Within DFT-PBE, Sc2AlRu in P4/mmm (remark: doubtful: the cell and its end members may not have kept one structure) is found to have an energy of mixing ΔE_mix (reference states: ScRu and ScAl, both in space group Pm-3m) of -41.76 meV per atom. Within DFT-PBE, TiVGe4 in F222, No. 22 is found to have a V/N of 15.5 Å³ per atom. CoRu7Ge4Si4 in P1, No. 1 (widely separated impurity pair) was studied in DFT (r2SCAN) (remark: doubtful: it includes the strain energy of another functional's geometry), where its binding energy Eb of the defect pair (negative for attraction) equals -0.053 eV. zinc-blende GeC in F-43m, No. 216 was studied in DFT (r2SCAN) (remark: doubtful: it includes the strain energy of another functional's geometry), where its enthalpy of mixing ΔH_mix with respect to pure Fd-3m carbon and Fd-3m germanium equals 324.0 meV per atom. the rutile-type IrO2(001) surface (t_film = 4.7 Å) was studied in PET-OMat-S (machine-learned potential), where its surface energy σ equals 2.46 J/m2. Within DFT-PBE, the (11-20) surface of α-LiGaO2 in R-3m (4.3 Å film) is found to have an ionization potential (IP) of 5.42 eV. Pt2Ag2MgPb in Imm2 was studied in DFT-PBE, where its density of states N(E) averaged over approximately EF ± 0.4 eV equals 0.371 states/eV per atom. Al4In2P2As3Sb in Cm, No. 8 was studied in DFT-PBE (remark: doubtful: it includes the strain energy of another functional's geometry), where its ΔHf equals -0.37 eV/atom. the CdMgSTe(11-20) surface in P3m1, No. 156 (t_film = 8.6 Å) was studied in DFT-PBEsol, where its surface energy σ equals 0.27 J/m2. K2PtC2 in P-3m1, No. 164 was studied in DFT (r2SCAN), where its unit-cell edge length a equals 5.124 Å and its c-axis lattice parameter equals 5.217 Å. In experiments on it, a = 5.094, c = 5.227 Å (4 K, neutron powder diffraction). The (100) surface of Al6P3Sb2As in C2 (6.1 Å film) was studied in DFT-PBEsol (remark: doubtful: it includes the strain energy of another functional's geometry), where its surface energy σ equals 0.80 J/m2. Within DFT-PBEsol, CsKS3 in Cmc21, No. 36 is found to have a ΔHf of -0.85 eV/atom.